PBEsol run on DyNi2Si2 (I4/mmm, #139) finished: lattice constant a = 3.925 Å, lattice constant c = 9.412 Å, density = 7.697 g/cm³, mean distance to the nearest neighbour = 2.427 Å, shortest distance between two atoms = 2.278 Å
r2SCAN run on Sc2CoPt3Si4 (P-4m2, #115), Ga_Si (site 3 of 3), 1 of 16 replaced finished: lattice constant a = 3.865 Å, lattice constant c = 10.44 Å, mean distance from the doped site to its 5 nearest neighbours = 2.458 Å, change in volume per atom = 0.630 %
r2SCAN run on Y4Al4O11 (Pm, #6), Ca_Y (site 1 of 4), 1 of 8 replaced finished: lattice constant a = 5.179 Å, lattice constant b = 7.385 Å, lattice constant c = 5.290 Å, mean distance from the doped site to its 8 nearest neighbours = 2.486 Å, change in volume per atom = -0.021 %
r2SCAN run on InAl5N5As (P3m1, #156) finished: lattice constant a = 3.271 Å, lattice constant c = 16.57 Å
r2SCAN run on ScAuSi (P-6m2, #187) finished: lattice constant a = 4.223 Å, lattice constant c = 6.879 Å; vs experimental value: a = 4.212, c = 6.803 Å (diffraction)
r2SCAN run on Ru2Ni5Ge2Si2 (P3m1), Mn substituting for Ni (next to 1 Ge, 3 Ni, 6 Ru and 4 Si), 1 in 15 finished: lattice constant a = 3.957 Å, lattice constant c = 10.13 Å, mean distance from the doped site to its 14 nearest neighbours = 2.665 Å, change in volume per atom = 0.929 %
r2SCAN run on PtIn5 (I4/mcm, #140) finished: lattice constant a = 7.107 Å, lattice constant c = 10.99 Å
r2SCAN+rVV10 run on 1T-TiS2, Ge_S, 1 of 18 replaced finished: lattice constant a = 3.392 Å, lattice constant c = 5.678 Å, mean distance from the doped site to its 3 nearest neighbours = 2.669 Å, change in volume per atom = -2.136 %
rev-vdW-DF2 run on VMoS2Se2 (Cm, #8) finished: lattice constant a = 5.610 Å, lattice constant b = 3.239 Å, lattice constant c = 12.55 Å, density = 5.434 g/cm³, mean distance to the nearest neighbour = 2.425 Å, mean distance from Se to its 3 nearest neighbours = 2.518 Å
r2SCAN run on ReO3-type TiF3, Cl_F, 1 of 24 replaced finished: lattice constant a = 3.882 Å, mean distance from the doped site to its 2 nearest neighbours = 2.373 Å, change in volume per atom = -2.301 %
r2SCAN run on Lu2O2S (P-3m1), F substituting for O, 1 in 12 finished: lattice constant a = 3.717 Å, lattice constant c = 6.447 Å, mean distance from the doped site to its 4 nearest neighbours = 2.333 Å, change in volume per atom = 0.450 %
HSE06 run on Cd2P2O7 (P-1, #2) finished: lattice constant a = 6.612 Å, lattice constant b = 6.760 Å, lattice constant c = 6.920 Å
r2SCAN run on Hf4RhZn (P4/mmm, #123), Ti_Hf (13-fold site), 1 of 16 replaced finished: lattice constant a = 3.239 Å, lattice constant c = 10.79 Å, mean distance from the doped site to its 13 nearest neighbours = 3.028 Å, change in volume per atom = -1.042 %
r2SCAN+rVV10 run on 6R-TaS2, Mn_Ta (site 1 of 2), 1 of 8 replaced finished: lattice constant a = 3.365 Å, mean distance from the doped site to its 6 nearest neighbours = 2.429 Å
r2SCAN run on In3Al4As5Sb2 (Cm, #8), Pb_In (site 2 of 3), 1 of 9 replaced finished: lattice constant a = 7.377 Å, lattice constant b = 4.257 Å, lattice constant c = 24.54 Å, mean distance from the doped site to its 4 nearest neighbours = 2.784 Å, change in volume per atom = 1.168 %
PBEsol run on Co3Si (P63/mmc), Mn substituting for Co, 1 in 18 finished: lattice constant a = 4.903 Å, lattice constant c = 3.914 Å, mean distance from the doped site to its 12 nearest neighbours = 2.442 Å, change in volume per atom = 0.700 %